DFT (LDA) gives a sheet of BiSbSeTe2 [R3m] (2 layers) (remark: doubtful) an ionization potential of 5.20 eV.

r²SCANh predicts that the neutral Sb vacancy (VSb) (5-fold site) in Sb2Se3 (antimony selenide) [Pnma, orthorhombic] (40-atom supercell) (remark: doubtful: the moment doesn't fit the electron count, so bands are partly filled on this k-mesh) has a net magnetic moment of the simulation cell (spin only) of 2.499 μ_B and a highest spin moment of any atom of 0.244 μ_B.

B3LYP gives the (100) face of ordered SrZr0.5Ti0.5O3 [I4/m, tetragonal] (8.4 Å thick film) a calculated lowest direct band-gap energy E_dir of 4.808 eV.

EAM (force field) predicts that W5Ta [P2/m, monoclinic] has a volume per atom of 16.1 Å^3/atom.

RPBE gives the (001) face of Co2C (dicobalt carbide) [Pnnm, orthorhombic] (5.7 Å thick film) a WF of 4.39 eV.

SCAN predicts that Al2CuRh [Pmm2, orthorhombic] has a N(E) within ~0.4 eV of EF of 0.284 states/eV per atom.

r²SCAN+D3(BJ) gives PdPtSTe [R3m] a N(E) within ~0.2 eV of EF of 0.528 states/eV per atom and an average vF of 6.441 10⁵ m/s.

PET-OMat-S (machine-learned potential) gives a neutral Ga-on-Sb antisite in GaAlAsSb [R3m] (28-atom cell, from the pure elements) a ΔEf of 1.56 eV.

DFT-PBEsol gives a neutral B-on-Re antisite defect (BRe) in hexagonal rhenium diboride (54-atom supercell) a N(E) within ~0.4 eV of EF of 0.214 states/eV per atom.

DFT (LDA) predicts that NbMo3S8 [Imm2] (remark: doubtful) has a N(E) within ~0.4 eV of EF of 0.242 states/eV per atom.

DFT-r2SCAN predicts that the (001) face of NbPS [Immm, orthorhombic] (6.0 Å thick film) has a calculated Eg of 0.00 eV. As measured, bulk NbPS (Immm) has a band gap of 0 eV (a metal, no gap).

SevenNet-l3i5 (machine-learned potential) predicts that the neutral O vacancy (VO) (3-fold site) in ordered Hf0.25Zr0.5Ti0.25O2 [I-4, tetragonal] (24 atoms per supercell, pure elements as reference) has a ΔEf of 5.93 eV.

DFT-r2SCAN gives the (001) face of rammelsbergite (nickel diarsenide) [Pnnm, orthorhombic] (3.6 Å thick film) a WF of 5.32 eV.

PBE+D3(BJ) gives C replacing P (CP) in Ga3In3P2As4 [P2, monoclinic] (1 of 4 replaced) a calculated gap between the highest occupied and lowest unoccupied levels of 0.000 eV.

DFT-PBE gives the (100) surface of IrO2 [P42/mnm] (11.2 Å film) a WF of 6.06 eV.

LAK predicts that the neutral O vacancy (VO) (site 1 of 4) in ordered YTa0.5Nb0.5O4 [C2, monoclinic] (24-atom supercell) has a calculated largest eigenvalue gap in the neighborhood of the Fermi level of 2.634 eV and a calculated gap between the highest occupied and lowest unoccupied levels of 1.390 eV.

DFT-PBEsol predicts that ordered Hg0.4Zn0.6S0.8Se0.2 [R3m, rhombohedral] has a direction-averaged hole mass mh (harmonic mean) of 0.180 m_0.

DFT-r2SCAN predicts that the (110) face of zinc-blende cadmium sulfide (14.4 Å thick film) has an E_vac − E_CBM of 4.38 eV. In the lab, CdS (P63mc) shows an electron affinity of 4.8 eV (single crystal, photoemission).

SevenNet-0 (machine-learned potential) gives the (100) face of Ag2S (silver sulfide) [Cmcm, orthorhombic] (6.9 Å thick film) a surface energy per unit area of 0.23 J m⁻².

DFT-PBE predicts that the neutral Al vacancy (VAl) (site 1 of 3) in Al3Ga4As7 [Cm, monoclinic] (42-atom supercell) has an average outward displacement of the defect's nearest neighbors of -0.216 Å and a largest displacement of a host atom of 0.284 Å.

DFT-PBEsol gives the (010) face of ordered In0.5Ga0.5Sb [Cm, monoclinic] (5.8 Å thick film) (remark: doubtful) a N(E) within ~0.2 eV of EF of 0.412 states/eV per atom.

WC gives a neutral Ga-on-P antisite defect (GaP) (site 3 of 4) in Al2Ga3InP6 [R3, rhombohedral] (24-atom supercell) (remark: doubtful) a net magnetic moment of the simulation cell (spin only) of 0.145 μ_B and a highest spin moment of any atom of 0.036 μ_B.

rev-vdW-DF2 gives PtSeTe [P3m1, trigonal] a N(E) within ~0.4 eV of EF of 0.305 states/eV per atom.

DFT-PBEsol gives the (010) face of Al5Cu4Au [Cm, monoclinic] (8.2 Å thick film) (remark: doubtful) a N(E) within ~0.2 eV of EF of 0.364 states/eV per atom.

DFT (LDA) predicts that Si substituting for B in Al3BSb2As2 [Pmm2] (1 in 4) (remark: doubtful) has a net magnetic moment of the simulation cell (spin only) of 0.258 μ_B and a highest spin moment of any atom of 0.059 μ_B.

DFT-PBEsol predicts that the (110) surface of Heusler Co2MnGa [Fm-3m] (6.0 Å film) has a WF of 4.75 eV.

PET-OMAD-S (machine-learned potential) gives the neutral Hf vacancy (VHf) in TaHfC2 [R-3m, rhombohedral] (28 atoms per supercell, pure elements as reference) a ΔEf of 6.55 eV.

PBEsol+D3 gives the (010) face of MgCaC4 [Cm, monoclinic] (3.7 Å thick film) (remark: doubtful: it includes the strain energy of another functional's geometry) a surface energy per unit area of 0.48 J m⁻².

DFT-PBEsol predicts that Zn substituting for Ga (site 2 of 2) in Ga2AlAs3 [P63mc] (1 in 12) has a substitutional energy of 0.73 eV.

DFT-r2SCAN gives the (001) face of InAs (indium arsenide) [Pa-3, cubic] (11.1 Å thick film) a surface energy per unit area of 0.46 J m⁻². Experimentally, InAs (F-43m) has a surface energy of 0.43 J/m² (single crystal, (110) face, indentation).

DFT-r2SCAN gives the (110) surface of TaTiC2 [P4/mmm] (11.0 Å film) a N(E) within ~0.2 eV of EF of 0.293 states/eV per atom.

DFT-PBEsol gives InAu3 [I4/mmm, tetragonal] a formation energy of -0.13 eV atom⁻¹.